Crystal & Space group & Case & lab value & Functional & Remark & Result \\
\hline
BaAu2O2 & I41/amd & - & - & r2SCAN meta-GGA & without LO-TO splitting & maximum zone-center phonon frequency (no LO-TO splitting) 538 1/cm \\
Ti$_2$Cr & #63 & - & - & LDA (VWN) & - & calculated energy gap 0.0 eV \\
CdZnSeTe & R3m & - & - & r2SCAN meta-GGA & - & mean atomic volume 29 A^3/atom \\
Ga$_2$Si$_2$O$_7$ & #12 & - & - & HSE06+BSE & - & refractive index n at 589 nm with electron-hole interaction 1.811 \\
CrSiTe3 & R-3 & - & saturation moment per atom 0.56 μB (single crystal, 2 K, vibrating sample magnetometry) & rVV10 & - & net magnetic moment μ 0.6 μ_B/atom \\
Cs$_3$RbSb$_2$F$_{10}$ & #38 & - & - & DFT (PBEsol) & - & mean atomic volume 21 A^3/atom \\
Ga3AlNAs3 & Pm & +0.5% biaxial strain in the (001) plane & - & DFT (PBEsol) & - & E$_{strain}$ 0.519 meV per atom; mean in-plane stress σ$_∥$ (positive = tensile) 0.868 GPa \\
CaSn$_2$Se$_3$ & #139 & - & - & PET-OMat-S (machine-learned potential) & - & mean atomic volume 28 A^3/atom \\
VIrGa & #189 & - & - & MACE-MPA-0 (machine-learned potential) & without LO-TO splitting & maximum zone-center phonon frequency (no LO-TO splitting) 231 1/cm \\
Ba$_2$Mg$_2$P$_2$O & #139 & - & - & vdW-DF2 & - & mean atomic volume 24 A^3/atom \\
In$_5$P$_3$As$_2$ & #160 & - & - & DFT (PBEsol) & - & single-crystal elastic constant C44 25.97 GPa; isotropic Poisson ratio (VRH) 0.293; empirically predicted hardness H$_V$ 4.470 GPa; polycrystalline longitudinal sound velocity 4.445 km/s; transverse sound velocity v$_t$ of the polycrystalline aggregate 2.404 km/s; Debye temperature from elastic constants 268.0 K \\
Mg$_2$LiNi & #123 & on the lattice of Mg2PdNi & - & HISS & - & calculated energy gap 0.0 eV \\